Simulation summary

formula  symmetry  case  functional  remark  result  lab value
MgCdGe2P4  I-4, #82  (001) plane strained biaxially by +1.2%  HSE06@PBE  -  theoretical bandgap energy 2.0 eV  -
beta-tin Si  I41/amd  +2.4% uniaxial strain along [110]  GFN1-xTB (tight binding)  without LO-TO splitting  highest phonon wavenumber at q = 0 (without LO–TO splitting) 278 cm-1  unstrained Si (diamond cubic, Fd-3m): highest zone-centre phonon = 520 cm⁻¹ (single crystal, micro-Raman)